Simulation summary

Q: What does r2SCAN give for the point defect Va_Ca^{0} in AuPd3Ca2Si4 (space group #115) (vs. pure elements, 40 atoms/cell)?
A: The defect formation energy is 3.72 eV.

Q: What does MS2 give for the point defect As_O in titanium(IV) oxide-II (1/32 substitution)?
A: The net spin moment of the cell is 1 μB and the largest spin moment on one atom is 0.461 μB.

Q: What does r2SCAN give for the point defect Va_F^{0} in ScSr2O3F (space group #129) (simulation box of 28 atoms)?
A: The mean outward shift of the defect site's first shell of neighbours is 0.038 Å and the largest shift of a host atom is 0.041 Å.

Task: estimate the HSE06 result for the point defect Be_Sn in Sr2PbO4-type dicadmium stannate (1/4 substitution).
Answer: calculated gap between filled and empty levels 0.968 eV, net spin moment of the cell 0.000 μB and largest spin moment on one atom 0.594 μB

Q: What does rev-vdW-DF2 give for In3Sc4N7 (space group #146) (remark: doubtful: it includes the strain energy of another functional's geometry)?
A: The energy of formation is -1.10 eV per atom.

Task: estimate the MACE-MPA-0 (machine-learned potential) result for the point defect Se_Cd^{0} (site 1 of 2) in SnCd3Se4 (space group #123) (vs. pure elements, 32 atoms/cell).
Answer: defect formation energy 1.75 eV

Task: estimate the AK13 result for the point defect P_O (site 2 of 2) in trirutile-type magnesium ditantalate (1/24 substitution).
Answer: calculated widest gap near the Fermi level 1.829 eV and calculated gap between filled and empty levels 1.829 eV
Measurements on MgTa2O6 (P42/mnm) find an optical gap of 4.28 eV (at an unstated temperature, from the absorption edge in transmission, on a single crystal).

Q: What does PBEsol give for IrPTe (space group #198)?
A: The lowest optical phonon at the zone centre (negative if imaginary) is 107.5 cm⁻¹.

Task: estimate the PBEsol result for FeGe (iron monogermanide) (space group #221).
Answer: shear modulus (Hill average) 59.50 GPa, Young's modulus (Hill average) 163.2 GPa, elastic constant C11 373.9 GPa, elastic constant C12 131.2 GPa, elastic constant C44 35.29 GPa and Poisson's ratio (Hill average) 0.372

Task: estimate the HSE06 result for Sn substituting for As in BaCu4As2 (space group R-3m) (1 in 8).
Answer: substitution energy 1.16 eV

Q: What does LDA give for a sheet of SnLiBr3?
A: The ionization potential is 6.68 eV.

Q: What does HSE06 give for the (0 1 0) face of Zn3Hg2S2Te3 (space group #44) (8.5 Å thick layer)?
A: The calculated smallest direct gap is 1.353 eV.

Task: estimate the SevenNet-l3i5 (machine-learned potential) result for Si substituting for B (site 2 of 2) in CuB4O7 (space group Cmcm) (1 in 16).
Answer: substitution energy -0.51 eV

Task: estimate the r2SCAN+rVV10 result for Mn substituting for Ti (site 2 of 3) in Ti3TaGa2N2 (space group P3m1) (1 in 12).
Answer: density of states within about 0.4 eV of the Fermi level 0.402 states/eV per atom, spin polarisation near the Fermi level -4.42 %, net spin moment of the cell 3.105 μB and largest spin moment on one atom 3.450 μB

Q: What does HSE06 give for Br substituting for S (site 1 of 2) in Sn4AsSeS2 (space group P2/m) (1 in 8)?
A: The substitution energy is -0.17 eV.

Task: estimate the r2SCAN result for a (110) film of PbZrF6 (about 9 Å thick, with Br for the outermost F).
Answer: electron affinity 3.58 eV